Computed values

## AlB3N2Sb2 in #8
PET-MAD-S 1.6 (machine-learned potential) results
volume: 13.2 Å³ per atom

## gray tin (elemental tin)
r²SCAN results
volume: 35.4 Å³ per atom
lab value: volume = 34.19 Å³/atom (diffraction)